Crystal; Symmetry; System; Functional; Remark; Result; lab value
tetragonal ordered PbS0.5Se0.25Te0.25; No. 99; -; HSE06 hybrid DFT; -; "theoretical largest gap near EF 0.775 eV; theoretical E_LUMO − E_HOMO 0.775 eV"; -
monoclinic Cd5 Mg1 S4 Te2; No. 8; neutral native Te interstitial (Te_{i}), 36-atom supercell; HSE06 hybrid DFT; -; "theoretical largest gap near EF 1.628 eV; theoretical E_LUMO − E_HOMO 1.628 eV"; -
Pt2SSe3; -; neutral Pt vacancy (next to 2 S and 4 Se) in a sheet, 24-atom cell; HISS; -; "theoretical largest gap near EF 1.391 eV; theoretical E_LUMO − E_HOMO 1.391 eV"; -
alpha-CuGaO2; -; Rh incorporated on the Cu sublattice (Rh_{Cu}), 14.3% Rh doping; ωB97X; doubtful; theoretical largest gap near EF 5.941 eV; undoped CuGaO2 (R-3m): band gap 2.55 eV (powder, optical absorption)
monoclinic O8 P2 Sr1 V1; No. 12; neutral O vacancy (Vac_{O}) (site 3 of 3), 48-atom supercell; HSE06 hybrid DFT; doubtful; theoretical largest gap near EF 2.528 eV; -
rhombohedral Al6 As1 Ga1 P6; No. 160; -; optB86b-vdW; -; "theoretical largest gap near EF 1.372 eV; theoretical E_LUMO − E_HOMO 1.372 eV"; -
triclinic Al2 In5 N1 P6; No. 1; Si incorporated on the P sublattice (Si_{P}) (site 3 of 6), 1 of 12 replaced; GGA-PBEsol; -; "theoretical largest gap near EF 0.249 eV; theoretical E_LUMO − E_HOMO 0.000 eV"; -
α-cristobalite BeF2; -; O incorporated on the F sublattice (O_{F}), 1 of 16 replaced; HISS; doubtful; theoretical largest gap near EF 5.635 eV; -
Cs2PoCl2Br4; I4/mmm; -; HSE06 hybrid DFT; -; "theoretical largest gap near EF 3.579 eV; theoretical E_LUMO − E_HOMO 3.579 eV"; -
stannite Cu2ZnGeS4; -; Cl incorporated on the S sublattice (Cl_{S}), 5% Cl doping; HSE06 hybrid DFT; doubtful; theoretical largest gap near EF 0.959 eV; undoped Cu2ZnGeS4 (stannite, I-42m): band gap 2.25 eV (300 K, direct)
orthorhombic Br1 Lu1 S1; No. 59; Cl incorporated on the S sublattice (Cl_{S}), 1 of 8 replaced; HSE06+D3(BJ); -; "theoretical largest gap near EF 3.643 eV; theoretical E_LUMO − E_HOMO 0.000 eV"; -
orthorhombic perovskite CaTiO3; -; Zn incorporated on the Ca sublattice (Zn_{Ca}), 1 of 8 replaced; CAM-B3LYP; -; "theoretical largest gap near EF 7.316 eV; theoretical E_LUMO − E_HOMO 7.316 eV"; undoped CaTiO3 (Pnma): band gap 3.5 eV (powder)
Y2GeO5; C2/c; Se substituting for Ge, 1 in 4; DD-RSH-CAM; -; "theoretical largest gap near EF 6.389 eV; theoretical E_LUMO − E_HOMO 6.389 eV"; -
CdHg3SeTe3; Amm2; Cu substituting for Hg (next to 1 Se and 3 Te), 1 in 12; HSE06 hybrid DFT; -; "theoretical largest gap near EF 0.216 eV; theoretical E_LUMO − E_HOMO 0.000 eV"; -
monoclinic ordered Mg0.625Zn0.375O; No. 10; Ca incorporated on the Mg sublattice (Ca_{Mg}) (site 2 of 3), 1 of 10 replaced; HSE06 hybrid DFT; -; "theoretical largest gap near EF 4.606 eV; theoretical E_LUMO − E_HOMO 4.606 eV"; -
CsRbCd2P2; P-3m1; -; GW (G0W0 from r2SCAN); -; "theoretical largest gap near EF 0.960 eV; theoretical E_LUMO − E_HOMO 0.960 eV"; -
AlSb; F-43m; -; GGA-PBEsol; -; "theoretical largest gap near EF 1.137 eV; theoretical E_LUMO − E_HOMO 1.137 eV"; band gap 1.62 eV (cubic, 298 K)
tetragonal Ga2 S2 Te1; No. 109; -; r2SCAN+D3(BJ); -; "theoretical largest gap near EF 2.476 eV; theoretical E_LUMO − E_HOMO 2.476 eV"; -
wurtzite GaN; -; Re incorporated on the Ga sublattice (Re_{Ga}), 2.78% Re doping; HSE06 hybrid DFT; -; "theoretical largest gap near EF 2.481 eV; theoretical E_LUMO − E_HOMO 0.655 eV; total spin magnetic moment of the cell 0.000 μ_B; maximum spin magnetic moment on a single atom 0.002 μ_B"; undoped GaN (wurtzite, P63mc): band gap 3.4 eV (optical)
rhombohedral In1 N7 Sc4 Y2; No. 166; -; HSE06 hybrid DFT; -; "theoretical largest gap near EF 1.288 eV; theoretical E_LUMO − E_HOMO 1.288 eV"; -
rhombohedral Ir1 Mg1 Ni2 O6; No. 146; Pt incorporated on the Ni sublattice (Pt_{Ni}) (site 1 of 2), 1 of 8 replaced; HSE06 hybrid DFT; doubtful; "theoretical largest gap near EF 0.203 eV; theoretical E_LUMO − E_HOMO 0.000 eV; total spin magnetic moment of the cell 4 μ_B; maximum spin magnetic moment on a single atom 1.594 μ_B"; -
orthorhombic ordered CdS0.25Te0.75; No. 25; Cl incorporated on the S sublattice (Cl_{S}), 1 of 4 replaced; DFT-LDA; -; "theoretical largest gap near EF 0.468 eV; theoretical E_LUMO − E_HOMO 0.000 eV"; -
α-PbO2-type SnO2; No. 60; Y incorporated on the Sn sublattice (Y_{Sn}), 1 of 8 replaced; HSE06 hybrid DFT; -; "theoretical largest gap near EF 2.485 eV; theoretical E_LUMO − E_HOMO 0.295 eV; total spin magnetic moment of the cell 1 μ_B; maximum spin magnetic moment on a single atom 0.376 μ_B"; SnO2 (Pbcn): band gap 3.74 eV (film, optical transmission)
LaScBi2O6; R3; Sn substituting for Bi (site 2 of 2), 1 in 6; DFT-LDA; -; "theoretical largest gap near EF 1.635 eV; theoretical E_LUMO − E_HOMO 0.258 eV"; -
monoclinic Pd2 S4 Sr1; No. 11; neutral S antisite on the Pd site (S_{Pd}) (site 1 of 2), 28-atom supercell; MGGAC; -; "theoretical largest gap near EF 1.070 eV; theoretical E_LUMO − E_HOMO 1.070 eV"; -
chalcopyrite MgSiP2; -; -; HSE03; -; "theoretical largest gap near EF 1.831 eV; theoretical E_LUMO − E_HOMO 1.831 eV"; band gap 2.03 eV (chalcopyrite, 298 K, pseudodirect, E perpendicular to c, photoconductivity)
rhombohedral Ba2 Nb1 O6 Tl1; No. 148; -; r2SCANh; -; "theoretical largest gap near EF 3.526 eV; theoretical E_LUMO − E_HOMO 3.526 eV"; -
orthorhombic Ca1 O4 Te1; No. 60; N incorporated on the O sublattice (N_{O}) (next to 2 Te), 1 of 32 replaced; HSE06 hybrid DFT; -; "theoretical largest gap near EF 3.136 eV; theoretical E_LUMO − E_HOMO 3.136 eV; total spin magnetic moment of the cell 1 μ_B; maximum spin magnetic moment on a single atom 0.753 μ_B"; -
monoclinic Lu1 O2; No. 12; Se incorporated on the O sublattice (Se_{O}) (next to 1 O), 1 of 16 replaced; GGA-PBEsol; -; "theoretical largest gap near EF 2.879 eV; theoretical E_LUMO − E_HOMO 2.879 eV"; -
CuSiO3; Pmma; As substituting for O (2-fold site), 1 in 24; TM; not the ground state; "theoretical largest gap near EF 0.230 eV; theoretical E_LUMO − E_HOMO 0.230 eV"; undoped CuSiO3 (dehydrated dioptase, R-3): band gap 3.52 eV (powder, 300 K, UV-VIS reflectance)
beta-TeO3; -; -; r2SCAN+D3(BJ)-ATM; -; "theoretical largest gap near EF 2.018 eV; theoretical E_LUMO − E_HOMO 2.018 eV"; optical gap 3.1 eV (at an unstated temperature, by diffuse reflectance)
KGeCl3; P21/m; -; GGA-PBEsol; -; "theoretical largest gap near EF 3.353 eV; theoretical E_LUMO − E_HOMO 3.353 eV"; -